Calculated properties

| Compound | Space group | Case | Theory | Remark | Result | experiment |
|---|---|---|---|---|---|---|
| CdCl2-type MgCl$_{2}$ | - | biaxially strained by +2.4% in the (0001) plane | MACE-MPA-0+D3(BJ) (machine-learned potential) | - | lowest optical phonon frequency at Γ (imaginary shown as negative) 151.0 1/cm | - |
| CdCl$_{2}$ | R$\bar{3}$m, No. 166 | same cell size and shape as CdBr$_{2}$ | HSE03 | - | calculated minimum direct energy gap 4.704 eV | unstrained CdCl2 (R-3m): band gap = 6.4 eV (single crystal, near-normal-incidence reflectance) |
| GeS | - | two-dimensional crystal, +2.4% equibiaxial in-plane strain | DFT (r2SCAN) | - | mean nearest-neighbour distance 2.407 angstrom; thickness d from the bottommost to the topmost atom 2.587 angstrom; minimum first-shell coordination distance d$_{min}$ of S 2.407 angstrom; maximum first-shell S–neighbour separation r$_{max}$ 2.430 angstrom | - |
| In3GaTeSe3 | P3m1 | - | PBE+D3(BJ) | - | enthalpy of formation -0.41 eV atom⁻¹ | - |
| Sr2ZrTiO6 | Amm2 | started as Amm2 | DFT-PBEsol | doubtful | harmonic average of the effective mass of holes over crystal directions 1.329 m_e | - |
| NbMo3C2N2 | P3m1 | +0.8% uniaxial strain along [11-20] | DFT-PBEsol | - | V/N 10.3 Å3/atom | - |
| full-Heusler LiIrGa$_{2}$ | - | biaxially strained by -3% in the (001) plane | DFT-PBEsol | doubtful | strain energy 4.201 meV atom⁻¹ | - |
| In$_{4}$P$_{2}$AsSb | Pmm2, No. 25 | - | SevenNet-l3i5 (machine-learned potential) | - | B$_{0}$ 47 GPa | - |
| ordered Sn$_{0.5}$Si$_{0.5}$O$_{2}$ | Cmmm, No. 65 | biaxially strained by -1.2% in the (010) plane | DFT-PBEsol | - | lowest optical phonon frequency at Γ (imaginary shown as negative) 108.1 1/cm | - |
| CoNiCu$_{2}$ | P3m1, No. 156 | biaxially strained by -1% in the (0001) plane | DFT-PBE | - | total magnetic moment per atom 0.53 μB per atom | - |
| InGaZnO$_{4}$ | R3m, No. 160 | biaxially strained by -1.2% in the (0001) plane | SevenNet-l3i5 (machine-learned potential) | - | lowest optical phonon frequency at Γ (imaginary shown as negative) 83.51 1/cm | - |
| ordered Ge$_{0.75}$Si$_{0.25}$ | P3m1, No. 156 | - | DFT-PBEsol | - | V/N 22.8 Å3/atom | - |
| W$_{3}$Ti | R$\bar{3}$m, No. 166 | same cell size and shape as W$_{3}$Mo | LDA (VWN) | - | density of electronic states g(E) within roughly 0.2 eV on either side of the Fermi level 0.871 states/eV per atom; mean Fermi velocity ⟨v$_{F}$⟩ 4.824 10⁵ m/s | - |
| Pb$_{2}$TiZrO$_{6}$ | P4/mmm, No. 123 | - | SevenNet-0 (machine-learned potential) | - | polycrystalline shear modulus in the Voigt-Reuss-Hill approximation 74.56 GPa; polycrystalline Young's modulus (Hill) 194.2 GPa; elastic modulus C$_{11}$ 261.6 GPa; elastic modulus C$_{12}$ 127.3 GPa; elastic modulus C$_{13}$ 104.3 GPa; elastic modulus C$_{33}$ 281.3 GPa | PbZr0.5Ti0.5O3 (alloy): shear modulus = 30 GPa (ceramic, sample possibly porous) |
| strontium hafnium ruthenium oxide Sr2HfRuO6 | I4/m | -1% biaxial strain parallel to (001) | DFT-PBEsol | - | strain perpendicular to the (001) plane 0.580 % | - |
| beta-quartz SiO$_{2}$ | - | (11$\bar{2}$0)-plane biaxial strain: -3.6%, cell clamped out of plane | DFT-PBEsol | - | strain energy 35.77 meV atom⁻¹; average in-plane stress (σ$_{xx}$ + σ$_{yy}$)/2 (tensile > 0) -12.15 GPa | - |